First-principles data

When GaPN2O in Cm is calculated with DFT (LDA) (remark: doubtful: it includes the strain energy of another functional's geometry), the formation energy from the elements is -1.13 eV atom⁻¹.
We ran DFT (LDA) on CrB-type ZrSi (remark: doubtful: it includes the strain energy of another functional's geometry) and found that its formation energy from the elements is -1.03 eV atom⁻¹. As measured, ZrSi (phase not stated) has a formation enthalpy of -154.9 kJ/mol.
When TaWMoAs2P in Cm is calculated with DFT (LDA), the formation energy from the elements is -0.43 eV atom⁻¹.
When AlBN2 in P3m1 is calculated with PET-OMat-S (machine-learned potential), the formation energy from the elements is -0.98 eV atom⁻¹.
When TiO2 in P3121 is calculated with WC (remark: doubtful: it includes the strain energy of another functional's geometry), the formation energy from the elements is -2.98 eV atom⁻¹. Experimentally, TiO2 (phase not stated) has a formation enthalpy of -218 kcal/mol (291 K, crystalline).
We ran DFT-PBEsol on Rb2PbSnCl6 in P4/m and found that its formation energy from the elements is -1.48 eV atom⁻¹.
When SnSiGe2O8 in P-1 is calculated with SevenNet-0 (machine-learned potential), the formation energy from the elements is -1.85 eV atom⁻¹.
We ran DFT-PBE on Ru2Co3AgAl6 in P-3m1 and found that its formation energy from the elements is -0.49 eV atom⁻¹.
When InGaAl2S6 in Cm is calculated with DFT-PBEsol, the formation energy from the elements is -0.84 eV atom⁻¹.
We ran MACE-MPA-0 (machine-learned potential) on Zn2InAl3O8 in Cm and found that its formation energy from the elements is -2.40 eV atom⁻¹.
When ScTaO4 in C2/m is calculated with SevenNet-0 (machine-learned potential), the formation energy from the elements is -3.23 eV atom⁻¹.
When CoNiGeSi in Pmm2 is calculated with DFT-PBEsol, the formation energy from the elements is -0.36 eV atom⁻¹.
When Mn2Fe3Ni7 in Fmmm is calculated with DFT (r2SCAN), the formation energy from the elements is -0.12 eV atom⁻¹.
When CrCTe in Pmn21 is calculated with PBE+rVV10L (remark: doubtful: it includes the strain energy of another functional's geometry), the formation energy from the elements is 0.61 eV atom⁻¹.
We ran DFT (LDA) on rock-salt PbSe in Fm-3m (remark: doubtful: it includes the strain energy of another functional's geometry) and found that its formation energy from the elements is -0.50 eV atom⁻¹. Experiment gives PbSe (Fm-3m) a formation enthalpy of -102.9 kJ/mol (298 K).
We ran r²SCAN+D3(BJ) on TiMoS4 in P-6m2 and found that its formation energy from the elements is -1.22 eV atom⁻¹.
When La2HfTiO7 in Imma is calculated with DFT-PBE (remark: doubtful: it includes the strain energy of another functional's geometry), the formation energy from the elements is -3.38 eV atom⁻¹.
When a nanosheet of PbTiCl3I3 in P3 (layer count 1) is calculated with PET-OMat-S+D3(BJ) (machine-learned potential), the formation energy from the elements is -1.27 eV atom⁻¹.
When ScInGa2O6 in R3 is calculated with vdW-DF-cx, the formation energy from the elements is -2.36 eV atom⁻¹.
When InSb3Se2Te4 in Pm is calculated with PBE+D3(BJ), the formation energy from the elements is -0.21 eV atom⁻¹.
We ran MACE-MPA-0 (machine-learned potential) on Ge2Se3S in P1 and found that its formation energy from the elements is -0.29 eV atom⁻¹.
When a sheet of LiBiCl4 in C2/m (1 layer) is calculated with r²SCAN+D3(BJ) (remark: doubtful: it includes the strain energy of another functional's geometry), the formation energy from the elements is -1.42 eV atom⁻¹.
We ran MACE-MPA-0 (machine-learned potential) on FeB2 in Pnma and found that its formation energy from the elements is -0.24 eV atom⁻¹.
When a nanosheet of W2Mo2Se6TeS is calculated with DFT-PBE (remark: doubtful: it includes the strain energy of another functional's geometry), the formation energy from the elements is -0.59 eV atom⁻¹.
We ran WC on alpha-cristobalite GaPO4 (remark: doubtful: it includes the strain energy of another functional's geometry) and found that its formation energy from the elements is -2.16 eV atom⁻¹. When GaPO4 (trigonal, P3121) is measured, the formation enthalpy is -1413 kJ/mol.
When α-GeSe in Pnma is calculated with optB88-vdW (remark: doubtful: it includes the strain energy of another functional's geometry), the formation energy from the elements is -0.28 eV atom⁻¹. When it is measured, the formation enthalpy is -50.3 kJ/mol, or -0.26066 eV/atom (298.15 K).
We ran DFT-PBE on BaSc2HfO6 in Pmc21 (remark: doubtful: it includes the strain energy of another functional's geometry) and found that its formation energy from the elements is -3.28 eV atom⁻¹.
We ran BLYP on B11 TiCu (remark: doubtful: it includes the strain energy of another functional's geometry) and found that its formation energy from the elements is -0.14 eV atom⁻¹. As measured, it has a formation enthalpy of -22.2 kJ/mol (powder, calorimetry).
When Ge4S3Se5 in C2 is calculated with PET-OMat-S (machine-learned potential), the formation energy from the elements is -0.28 eV atom⁻¹.
We ran DFT (r2SCAN) on SrCa3Hf2Sn2O12 in P-4 (remark: doubtful: it includes the strain energy of another functional's geometry) and found that its formation energy from the elements is -3.10 eV atom⁻¹.
When chalcopyrite AgGaS2 in I-42d is calculated with PW91 (remark: doubtful: it includes the strain energy of another functional's geometry), the formation energy from the elements is -0.53 eV atom⁻¹. As measured, it has a formation enthalpy of -302.8 kJ/mol (298 K, EMF).
When Sc2TaNbO8 in Immm is calculated with DFT (LDA), the formation energy from the elements is -3.54 eV atom⁻¹.